Sc2TiO5 in Cmc21, Hf substituting for Sc (site 1 of 2), 1 in 12; PBEsol (remark: doubtful); net spin moment of the cell: 0.342 μB; largest spin moment on one atom: 0.229 μB
Be2Ge2PAs3 in C2, indium incorporated on the germanium sublattice (In(Ge)), doped with 25% indium; PBEsol; calculated widest gap near the Fermi level: 0.206 eV; calculated gap between filled and empty levels: 0.000 eV
IrTa in Pmma, (001) surface, 4.8-Å-thick slab; HSE06 (remark: doubtful: it includes the strain energy of another functional's geometry); surface energy: 2.25 J/m2
MgVO3 in Cmcm, Ir substituting for V, 1 in 6; PBEsol; net spin moment of the cell: 4 μB; largest spin moment on one atom: 0.735 μB
AlCuPdRh in F-43m, neutral aluminum antisite on the rhodium site (Al(Rh)), 32-site supercell; r2SCAN; mean outward shift of the defect site's first shell of neighbours: 0.050 Å; largest shift of a host atom: 0.135 Å
MoNb2Ti4 in P-1; PET-OMAD-S (machine-learned potential); shear modulus (Hill average): 23.71 GPa; Young's modulus (Hill average): 66.86 GPa; Poisson's ratio (Hill average): 0.410; longitudinal speed of sound in a polycrystal: 4.782 km/s; transverse speed of sound in a polycrystal: 1.867 km/s; elastic Debye temperature: 247.5 K
TaGe2 in P6222; PET-MAD-S 1.6 (machine-learned potential); volume: 15.9 Å³/atom; vs measured: volume = 15.79 Å³/atom (diffraction)
Rh3In in Pmmn; PBEsol; energy of formation: -0.13 eV/atom